AlN, (001) film, about 10 Å thick, with In for the outermost Al by LDA → CBM depth below vacuum 1.81 eV
NbMnC₂ (P6₃/mmc), (101̄0) facet, slab thickness = 9.8 Å by PBE (remark: doubtful: it includes the strain energy of another functional's geometry) → surface energy per unit area 1.74 J/m^2
FeB-type HfSi (Pnma), (001) surface, 5.2 Å film by PBEsol → density of states within about 0.2 eV of the Fermi energy 0.923 states/eV per atom
zinc-blende magnesium selenide (F4̄3m), (110) facet, slab thickness = 6.3 Å by PBE+D3(BJ)+SOC → ionization potential 5.91 eV
SnCuAg₂ (Pmn2₁), (100) facet, slab thickness = 4.6 Å by LDA → density of states within about 0.2 eV of the Fermi energy 0.502 states/eV per atom
Co (Fm-3m), (111) surface, 15.9 Å film by PBEsol (remark: doubtful) → workfunction 4.33 eV [measured: Co (fcc, Fm-3m): work function = 5 eV]
ordered CaTe₀.₅Se₀.₅ (P4/mmm) by LAK → V/N 30.2 Å^3/atom
rhombohedral lithium niobate (R3c), (112̄0) facet, slab thickness = 10.3 Å by PET-OMAD-S (machine-learned potential) → surface energy per unit area 1.11 J/m^2
Mo₂WTa₃ (Amm2), neutral V_Ta center (next to 4 Mo, 8 Ta and 2 W), pure-element reservoirs, 24-atom supercell by PBEsol → formation energy 3.60 eV
SnRbCsI₆ (F4̄3m) by PBEsol → highest zone-center phonon frequency of the computed cell 159.8 1/cm
1T-SnSe2 (P-3m1), sheet, 3 layers by PBE+D3 → ionization potential 6.04 eV
AlZr₂HfC₄ (Pmmm), neutral Zr_Hf center, cell size N_atoms = 32 by LDA → density of states within about 0.4 eV of the Fermi energy 0.374 states/eV per atom
hafnium diselenide (HfSe₂), Br_Se center in a sheet, 12.5% Br substitution by revTPSS (remark: doubtful) → workfunction 4.95 eV
Ca2N (R-3m) by PBEsol → V/N 23.2 Å^3/atom [measured: volume = 24.02 Å³/atom (298 K, diffraction)]
ZrHfSe₂Te₂ (P2/m), neutral V_Hf center, pure-element reservoirs, 24-atom supercell by PET-OMat-S (machine-learned potential) (remark: doubtful: it includes the strain energy of another functional's geometry) → formation energy 4.77 eV
ordered Na₁.₇₅Li₀.₂₅Se (P4̄3m) by r2SCAN+D3(BJ) → formation energy per atom -1.29 eV per atom
Mo₃W₂S₃Se₇ (Cm), two-dimensional structure, 1-layer-thick film by PET-OMAD-S+D3(BJ) (machine-learned potential) → formation energy per atom -0.62 eV per atom
InSc₅N₆ (C2/m), (100) facet, slab thickness = 14.3 Å by PBEsol (remark: doubtful: the gap is so narrow that the bands may be crossed or inverted) → calculated direct gap Eg,dir 0.144 eV
carbon (C) (Fd3̄m), (110) facet, 8.8 Å thick hydrogen-passivated film by PET-OMAD-S (machine-learned potential) → surface energy γ relative to the bulk crystal and gas-phase H₂ -0.858 J/m^2
rock-salt LaSe (Fm-3m) by PBE → density of states within about 0.2 eV of the Fermi energy 0.614 states/eV per atom, average Fermi velocity 6.767 10⁵ m/s
ordered Al₀.₅Ga₀.₅P (P4̄m2), Si_Al center, on 1 of 8 sublattice sites by PBEsol (remark: doubtful: it includes the strain energy of another functional's geometry) → substitution energy E_sub 1.61 eV
BiSbTe3 (P1), neutral Bi-on-Sb antisite (site 3 of 3), 30-atom cell, from the pure elements by r2SCAN+D3(BJ) (remark: doubtful: it includes the strain energy of another functional's geometry) → formation energy -0.30 eV
ordered Zr₀.₅Hf₀.₅N (P4/mmm) by LDA → density of states within about 0.2 eV of the Fermi energy 0.293 states/eV per atom, average Fermi velocity 10.72 10⁵ m/s
ordered AlP₀.₅As₀.₅ (P3m1), (112̄0) facet, slab thickness = 7.9 Å by PBE (remark: doubtful: it includes the strain energy of another functional's geometry) → surface energy per unit area 0.71 J/m^2